Within PET-OMat-S (machine-learned potential), cubic perovskite SnPbO$_{3}$ (at 4 GPa, started as Pmmm) is found to have a H − H(Pm$\bar{3}$m) of 0.00 meV/atom.
CoFe$_{5}$ (P$\bar{3}$m1) was studied in LDA, where its density of states N(E) averaged over approximately E$_{F}$ ± 0.2 eV equals 1.353 states/eV per atom, its spin polarization near the Fermi level equals -42.20 % and its largest local spin magnetic moment μ$_{spin}$ equals 2.520 Bohr magnetons.
ordered In$_{0.75}$Ga$_{0.25}$P (P$\bar{4}$3m) (+1.2% biaxial strain in the (111) plane) was studied in PBE, where its conduction-band effective mass equals 0.04 m_0.
α-CsCl was studied in LDA, where its volume equals 31 Å3/atom. Experimentally, it has a volume of 35.04 Å³/atom (diffraction).
ordered Ba$_{0.5}$Sr$_{0.5}$HfO$_{3}$ (P4/mmm) (at 12 GPa) was studied in LDA, where its volume equals 13 Å3/atom.
Within GFN1-xTB (tight binding), alpha-Si$_{3}$N$_{4}$ (-1.5% biaxial strain in the (11-20) plane) is found to have a conduction-band effective mass of 0.84 m_0. Experimentally, Si3N4 (amorphous) has an electron mass of 0.5 m_e (film, approximate value).
Within PBE, AlRhTi$_{2}$ (P4/mmm) is found to have an in-plane ρ$_{0}$ × λ (⊥ c) of 8.066 10⁻¹⁶ Ω m² and a ρλ along the c-axis of 11.76 10⁻¹⁶ Ω m².
CdZnTiSe4 (I-4) was studied in PBEsol, where its formation energy per atom equals -0.7 eV/atom.
A nanosheet of ordered PbS$_{0.5}$Se$_{0.5}$ (-1% uniaxial strain in its plane, at right angles to a shortest lattice vector) was studied in PET-OMat-S (machine-learned potential), where its strain energy equals 0.325 meV/atom and its σ$_{2D}$ (uniaxial, tensile positive) equals -0.222 N/m.
Within MACE-MPA-0+D3(BJ) (machine-learned potential), Bi$_{2}$OSI$_{2}$ (P$\bar{4}$m2) is found to have a volume of 27 Å3/atom.
Within LDA, PbGe$_{3}$ (P$\bar{4}$m2) is found to have a compression modulus of 57 GPa.
CuPt-ordered In$_{0.5}$Ga$_{0.5}$P (R3m) (at 1.5 GPa) was studied in PET-OMat-S+D3(BJ) (machine-learned potential), where its lowest optical-branch frequency at the BZ center (negative for an imaginary mode) equals 50.55 1/cm.
Pt$_{2}$FeCo (P4/mmm) was studied in r²SCAN (remark: not the ground state), where its net magnetization equals 0.0 Bohr magnetons per atom.
Within MACE-MPA-0 (machine-learned potential), ZrWGa6 (C2/m) (+1% biaxial strain in the (010) plane) is found to have a strain energy of 1.469 meV/atom and an average in-plane normal stress (+ tensile, − compressive) of 1.432 GPa.
Within PBE, VNbO$_{4}$ (Pmn2$_{1}$) (+1.5% uniaxial strain along [010]) is found to have a net magnetization of 0.3 Bohr magnetons per atom.
Within vdW-DF-C09, tetradymite-type Sb$_{2}$SeTe$_{2}$ (R$\bar{3}$m) (-1.6% biaxial strain in the (0001) plane) (remark: without LO-TO splitting) is found to have a top zone-centre optical mode of 189 1/cm. Experimentally, unstrained Sb2SeTe2 (rhombohedral tetradymite-type, R-3m) has a highest zone-centre phonon of 168 cm⁻¹ (300 K, polarised micro-Raman).